Simulation summary

Al2Ca3P4 (C2/c) / DFT-r2SCAN / total (electronic + ionic) dielectric constant: 16.6
FeLaO6Te (P-31c) / r²SCAN+U and HSE06 / total (electronic + ionic) dielectric constant: 15.6
CaMg2O8P2 (P-3) / DFT-r2SCAN / total (electronic + ionic) dielectric constant: 6.7
LiIO3 (Pna21) / DFT-r2SCAN / total (electronic + ionic) dielectric constant: 6.5; vs experiment: LiIO3 (P63): static permittivity = 6.6 (for longitudinal-wave transducer element)
In2MgS2Se2 (R-3m) / r²SCAN and r²SCAN+rVV10 / total (electronic + ionic) dielectric constant: 10.2
CuO6Y3 (P-1) / DFT-r2SCAN / total (electronic + ionic) dielectric constant: 16.0
VC10N2H8F3 (I222) / r²SCAN+rVV10 and HSE06 / total (electronic + ionic) dielectric constant: 4.2
o-terbium manganite / r²SCAN+U and HSE06 / total (electronic + ionic) dielectric constant: 16.9; vs experiment: static permittivity = 18.33 (single crystal, along b, 5 K, infrared reflectivity)
MgPd2Sb2Zr (I-42d) / DFT-r2SCAN / total (electronic + ionic) dielectric constant: 23.2
MgO6Ru2 (P-31m) / r²SCAN and HSE06 / total (electronic + ionic) dielectric constant: 27.5
CaMg5Sb4 (P-3m1) / r²SCAN and r²SCAN+rVV10 / total (electronic + ionic) dielectric constant: 19.9
orthorhombic sodium perchlorate / DFT-r2SCAN / total (electronic + ionic) dielectric constant: 4.9; vs experiment: static permittivity = 5.4 (293 K)
MgMoO4 (magnesium molybdate) (C2/c) / r²SCAN and r²SCAN+rVV10 / total (electronic + ionic) dielectric constant: 10.4; vs experiment: MgMoO4 (C2/m): static permittivity = 7 (polycrystal, microwave measurement)
AsP3Sn2Zn2 (C2) / DFT-r2SCAN / total (electronic + ionic) dielectric constant: 13.4
ordered Mg0.5Cd0.5S (Cm) / DFT-r2SCAN / total (electronic + ionic) dielectric constant: 7.5
AuGeLa3S7 (P6_3) / DFT-r2SCAN / total (electronic + ionic) dielectric constant: 15.6
AgAlCr4S8 (F-43m) / r²SCAN and PBEsol+U / total (electronic + ionic) dielectric constant: 12.1
CF2N2Sr2 (P-3m1) / DFT-r2SCAN / total (electronic + ionic) dielectric constant: 6.7
delta-alumina trihydrate / DFT-r2SCAN / total (electronic + ionic) dielectric constant: 6.5; vs experiment: Al(OH)3 (alpha trihydrate, P21/c): static permittivity = 8.7 (immersion method)
In2O5Sr2 (C2/m) / DFT-r2SCAN / total (electronic + ionic) dielectric constant: 14.0
Bi2OS2 (Cmc2_1) / DFT-r2SCAN / total (electronic + ionic) dielectric constant: 65.0
Li2CuO2 (dilithium cuprate) (C2/m) / r²SCAN and HSE06 / total (electronic + ionic) dielectric constant: 7.6
Ba2OTe (P4/nmm) / r²SCAN and r²SCAN+rVV10 / total (electronic + ionic) dielectric constant: 14.9
CaMg2N2 (calcium magnesium nitride) (P-3m1) / DFT-r2SCAN / total (electronic + ionic) dielectric constant: 15.7
CaBiO(PO4) (P-1) / DFT-r2SCAN / total (electronic + ionic) dielectric constant: 11.8
NbO2F (niobium dioxide fluoride) (Ima2) / DFT-r2SCAN / total (electronic + ionic) dielectric constant: 48.9; vs experiment: NbO2F (alloy, Pm-3m): static permittivity = 80 (film, impedance analyser)
FInO2Sn (P4mm) / r²SCAN and r²SCAN+rVV10 / total (electronic + ionic) dielectric constant: 30.6
Bi3ScMo2O12 (C2/c) / DFT-r2SCAN / total (electronic + ionic) dielectric constant: 25.1
Ba2InRuO6 (Fm-3m) / r²SCAN and HSE06 / total (electronic + ionic) dielectric constant: 22.4
Ni3(BO3)2 (Pnnm) / r²SCAN+U and HSE06 / total (electronic + ionic) dielectric constant: 7.3
Mn4O9Ta2 (P-3c1) / r²SCAN+U and HSE06 / total (electronic + ionic) dielectric constant: 16.1
N6WZr3 (Cmc2_1) / DFT-r2SCAN / total (electronic + ionic) dielectric constant: 25.4